r2SCAN+D4 predicts that SbAsP2 [Cm, monoclinic] has a near-Fermi-level density of states (DOS, window half-width ≈ 0.4 eV) of 0.126 states/eV per atom and a formation energy referenced to the P-3m1 phases of AsP and SbP of 9.624 meV/atom.
vdW-DF-cx gives RuAl5 [Pmmm] a near-Fermi-level density of states (DOS, window half-width ≈ 0.2 eV) of 0.396 states/eV per atom.
DFT-r2SCAN gives V4N [Cmmm] a formation energy of -0.64 eV per atom.
PET-OMAD-S (machine-learned potential) gives YPdAs [P6_3mc, hexagonal] an elastic stiffness coefficient c44 of 45.26 GPa, a VRH Poisson's ratio of 0.310, a polycrystalline longitudinal sound velocity of 4.585 km s⁻¹, a polycrystalline transverse sound velocity of 2.405 km s⁻¹ and a ΘD (elastic) of 297.7 K.
DFT-r2SCAN gives D019 WCo3 (-2% biaxial strain in the (0001) plane) a near-Fermi-level density of states (DOS, window half-width ≈ 0.2 eV) of 0.570 states/eV per atom, a spin polarization near the Fermi level of 13.32 %, a max. atomic spin moment ms of 0.742 μ_B, an E_strained − E_unstrained of 19.27 meV/atom and a ⟨σ∥⟩ (tension positive) of -14.27 GPa.
MEAM (force field) gives Ag [Fm-3m] (-1% uniaxial strain along [110]) a mean atomic volume of 16.8 Å³/atom. In the lab, unstrained Ag (Fm-3m) shows a volume of 17.06 Å³/atom (diffraction).
DFT-HSE06 predicts that Ti4W5 [P-3m1] has a near-Fermi-level density of states (DOS, window half-width ≈ 0.2 eV) of 0.892 states/eV per atom.
HSE06+D3(BJ) gives AsF3 [Pna2_1, orthorhombic] (at 3 GPa) a calculated energy gap of 6.58 eV.
DFT-r2SCAN gives K3RbAg2Bi2 [Pm, monoclinic] a direction-averaged hole mass mh (harmonic mean) of 1.622 m₀.
HISS predicts that Zr2BiSb [R3m, rhombohedral] (-0.75% uniaxial strain along [0001]) has a calculated energy gap of 0.00 eV.
DFT-HSE06 gives Mg4Zn3In [P4/mmm] a frequency of the lowest Γ-point optical mode (negative values denote imaginary frequencies) of 74.36 cm⁻¹.
DFT (LDA) predicts that Pt2Fe7 [P-31m, trigonal] has a near-Fermi-level density of states (DOS, window half-width ≈ 0.2 eV) of 1.085 states/eV per atom, a spin polarization near the Fermi level of -57.15 % and a max. atomic spin moment ms of 2.658 μ_B.